Computed values

We ran PBE+D3(BJ) on monoclinic As4S3Te3 [P2/m, monoclinic] and found that its volume is 23 Å³ per atom. When Nb3WNi4Si4 [Pm] (-1.6% biaxial strain in the (001) plane) is calculated with PBEsol, the volume is 13 Å³ per atom. When orthorhombic intermetallic Ni3Pd [Cmmm, orthorhombic] is calculated with PET-OMat-S (machine-learned potential), the volume is 12 Å³ per atom. When 2H-tungsten diselenide is calculated with LDA+SOC, the volume is 20 Å³ per atom. Measurements on it find a volume of 20.15 Å³/atom (diffraction). We ran PBE on B2 cobalt aluminide [Pm-3m, cubic] and found that its volume is 12 Å³ per atom. When tetragonal MoGeSi [I4mm, tetragonal] (+3% equibiaxial strain in (001)) is calculated with PBE, the volume is 15 Å³ per atom. When Ni3ZnN [Pm-3m] is calculated with LDA, the volume is 10 Å³ per atom. When hcp silver [P63/mmc, hexagonal] is calculated with optB88-vdW, the volume is 18 Å³ per atom. Measurements on Ag (P63/mmc) find a volume of 17.81 Å³/atom (diffraction). When orthorhombic CdHgPBr [Pmm2, orthorhombic] (4 GPa) is calculated with vdW-DF-cx, the volume is 27 Å³ per atom. We ran PBE on Hf3WC4 [Pm-3m] and found that its volume is 12 Å³ per atom. We ran PBEsol on monoclinic indium gallium nitride In3GaN4 [Pm, monoclinic] and found that its volume is 14 Å³ per atom. When cubic perovskite lead metastannate [Pm-3m, cubic] (6 GPa) is calculated with PBE, the volume is 13 Å³ per atom. As measured, PbSnO3 (Fd-3m) at ambient pressure has a volume of 15.39 Å³/atom (diffraction). When orthorhombic intermetallic TaNb [Cmmm, orthorhombic] is calculated with PBE, the volume is 18 Å³ per atom. When rock-salt ScN [Fm-3m] is calculated with PBEsol, the volume is 11 Å³ per atom. When it is measured, the volume is 10.94 Å³/atom (diffraction). When tetragonal intermetallic RhPtGa2 [P4/mmm, tetragonal] is calculated with SevenNet-l3i5 (machine-learned potential), the volume is 15 Å³ per atom. When trigonal intermetallic Ni4Cu3In7 [P3m1, trigonal] (20 GPa) is calculated with PBEsol (remark: doubtful), the volume is 15 Å³ per atom. When orthorhombic Mn3PbSO8 [Fdd2, orthorhombic] is calculated with PBE+U, the volume is 13 Å³ per atom. We ran optB86b-vdW on rhombohedral La4S3Te3 [R3m, rhombohedral] and found that its volume is 33 Å³ per atom. We ran PET-OMAD-S (machine-learned potential) on hexagonal zirconium titanium vanadium nitride ZrTiVN [P-6m2, hexagonal] (-3% equibiaxial strain in (0001)) and found that its volume is 13 Å³ per atom. When K4AgAuBi2 [C2/m] (-1% biaxial strain in the (100) plane) is calculated with PBE+D3(BJ), the volume is 34 Å³ per atom. When monoclinic vanadium chromium selenide VCrSe2 [C2/m, monoclinic] is calculated with SevenNet-l3i5 (machine-learned potential) (remark: doubtful), the volume is 18 Å³ per atom. We ran PET-OMAD-S (machine-learned potential) on In7Sb5As2 [R3m] and found that its volume is 33 Å³ per atom. We ran vdW-DF-cx on rhombohedral K5Cl4I [R-3m, rhombohedral] (2 GPa) and found that its volume is 31 Å³ per atom. We ran vdW-DF-cx on monoclinic BiSbTe3 [P2/m, monoclinic] (+2% uniaxial strain parallel to [010]) and found that its volume is 34 Å³ per atom.